First-principles data

Task: estimate the r2SCAN's bands fitted to HSE06's (with spin-orbit coupling) result for Bi3ScS6 (R-3).
Answer: HSE06+SOC band gap of the bands used 2.00 eV

Task: estimate the DFT-r2SCAN result for Hf2Ir5Si3 (Cmc21).
Answer: ΔE_f -0.92 eV/atom

Q: What does DFT-r2SCAN give for Hf₆RuBi₂ intermetallic (#189)?
A: The mass density is 13.50 g/cm3, the energy above the convex hull of competing phases is 21 meV/atom, the E_coh per atom is 5.81 eV/atom and the density of states at the Fermi level is 0.61 per eV per atom.

Task: estimate the full matrix elements in PBEsol, on HSE06's bands result for K2PdO2 (Immm).
Answer: full-matrix-element electron mobility 2 cm2/V·s

Q: What does DFT-r2SCAN give for the (201) surface of tetragonal FLaO?
A: The surface energy per unit area is 0.79 J m-2.

Q: What does DFT-r2SCAN give for rock-salt SbTb?
A: The intermediate principal plasma energy normalized to the largest is 1, the solar-weighted absorptance of a planar surface is 60 %, the daylight transmittance at a film thickness of 10 nm is 36 %, the plasmonic FOM (−Re ε/Im ε) at 633 nm is 0.00, the reflectivity at 633 nm is 39 % and the absolute reflectance anisotropy between polarizations at 633 nm is 0 points.

Task: estimate the Meep, on r2SCAN result for Zr₄AgIn₃ intermetallic (#139).
Answer: ER of the wire-grid polarizer (WGP) at 365 nm 28.7 dB and wire-grid transmission for the passed polarisation at 365 nm 65 %

Task: estimate the DFT-r2SCAN result for samarium manganese gallium sulfide (Sm₃MnGaS₇) (#173) (remark: 4f moments left out).
Answer: maximum on-site magnetic moment 4.21 μB, μ_0M 0.00 T and ferromagnetic stabilization energy relative to the lowest competing magnetic order -91 meV per magnetic atom

Task: estimate the DFT-HSE06 result for potassium aluminum fluoride (K₂AlF₅) (#123).
Answer: theoretical band gap E_g 8.66 eV

Q: What does DFT-r2SCAN give for LiGdSb2 (P4/nmm)?
A: The net magnetic moment μ is 0.00 μB per atom.

Task: estimate the DFT-r2SCAN result for potassium gallium sulfide (K₃GaS₃) (#14) (remark: without LO-TO splitting).
Answer: highest phonon wavenumber at q = 0 (without LO–TO splitting) 366 1/cm

Q: What does r2SCAN+U give for DyMnO3 (Pnma)?
A: The volume per atom is 11.3 Å³ per atom.
Experiment gives it a volume of 11.38 Å³/atom (diffraction).